{"formula": "ordered In₀.₅Ga₀.₅Se", "sg": "R3m", "case": "isolated sheet, 2 monolayers", "xc": "HSE06@PBE", "computed band gap [eV]": 1.6}
{"formula": "NbN(110) surface", "sg": "I4₁md", "case": "thickness t = 7.1 Å", "xc": "rVV10", "remark": "doubtful: the gap is so narrow that the bands may be crossed or inverted", "computed band gap [eV]": 0.1, "measured": "bulk NbN (Fm-3m): band gap = 0 eV (a metal, no gap)"}
{"formula": "α-CsCl", "sg": "Pm-3m", "case": "(110) surface, 11.5 Å film", "xc": "HSE06@PBE", "computed band gap [eV]": 5.7, "measured": "bulk CsCl (Pm-3m): band gap = 8.3 eV"}
{"formula": "ordered W₀.₂₅Mo₀.₇₅S₁.₅Te₀.₅", "sg": "Pm", "xc": "HSE06@PBE", "computed band gap [eV]": 0.7}
{"formula": "ZnTe", "xc": "HSE06", "computed band gap [eV]": 2.1, "measured": "band gap = 2.3 eV (zincblende)"}
{"formula": "CaGa₂P₂", "sg": "P6₃/mmc", "xc": "HSEsol", "computed band gap [eV]": 0.6}
{"formula": "TaVO₄(010) surface", "sg": "Cmmm", "case": "thickness t = 10.1 Å", "xc": "PBE", "computed band gap [eV]": 0.0}
{"formula": "ordered Zr₀.₅Ti₀.₅O₂", "sg": "P2/c", "xc": "mBJ", "computed band gap [eV]": 3.7, "measured": "Zr0.5Ti0.5O2 (alloy, Pbcn): band gap = 3.65 eV (diffuse reflectance at room temperature)"}
{"formula": "bct C(101) surface", "sg": "I4/mmm", "case": "H-capped slab of thickness 10.8 Å", "xc": "PBE", "computed band gap [eV]": 2.0, "measured": "bulk C (diamond, Fd-3m): band gap = 5.5 eV (300 K)"}
{"formula": "GeSc₂SeTe₃(010) surface", "sg": "Imm2", "case": "thickness t = 5.8 Å", "xc": "PBEsol", "computed band gap [eV]": 0.4}
{"formula": "Pb₃SSeTe(11-20) surface", "sg": "P3m1", "case": "thickness t = 8.9 Å", "xc": "HSE06", "computed band gap [eV]": 1.8}
{"formula": "MgIn₂", "sg": "C2/m", "xc": "r2SCAN+D3(BJ)", "computed band gap [eV]": 0.0}
{"formula": "Fe₂Mn(001) surface", "sg": "I4/mmm", "case": "thickness t = 5.3 Å", "xc": "PBEsol", "remark": "doubtful", "computed band gap [eV]": 0.0}
{"formula": "cuprite-type Ag₂O(111) surface", "case": "thickness t = 5.4 Å", "xc": "WC", "computed band gap [eV]": 0.7, "measured": "bulk Ag2O (Pn-3m): band gap = 1.46 eV"}
{"formula": "chalcopyrite AgGaS2", "sg": "I-42d", "case": "(110) surface, 4.0 Å film", "xc": "HSE06@PBE", "computed band gap [eV]": 3.6, "measured": "bulk AgGaS2 (I-42d): band gap = 2.56 eV"}
{"formula": "tungstenite (WS₂)", "sg": "P6₃/mmc", "case": "isolated sheet, 3 monolayers", "xc": "r2SCAN", "computed band gap [eV]": 1.4, "measured": "WS2 (2H monolayer, P63/mmc): optical gap = 2.02 eV (monolayer, film, 80 K, photoluminescence)"}
{"formula": "Hf3Si3N8", "sg": "C2", "xc": "SCAN", "computed band gap [eV]": 2.1}
{"formula": "Ag3Ge", "sg": "P-6m2", "case": "(11-20) surface, 8.6 Å film", "xc": "LDA", "computed band gap [eV]": 0.0}
{"formula": "Sn₂Ge₄SeSTe₄", "sg": "Pm", "xc": "RPBE", "computed band gap [eV]": 0.6}
{"formula": "YInHf₂O₇", "sg": "C2", "xc": "PBEsol", "computed band gap [eV]": 3.4}
{"formula": "MoRuNi", "sg": "C2/m", "case": "(100) surface, 9.3 Å film", "xc": "r2SCAN+rVV10", "computed band gap [eV]": 0.0}
{"formula": "YTaCl8", "sg": "P2", "xc": "HSE06@PBE", "computed band gap [eV]": 3.5}
{"formula": "CoWP(001) surface", "sg": "Pnma", "case": "thickness t = 13.4 Å", "xc": "PBE", "computed band gap [eV]": 0.0}
{"formula": "In₂AlPAs₂(11-20) surface", "sg": "P3m1", "case": "thickness t = 8.4 Å", "xc": "PBE", "computed band gap [eV]": 1.2}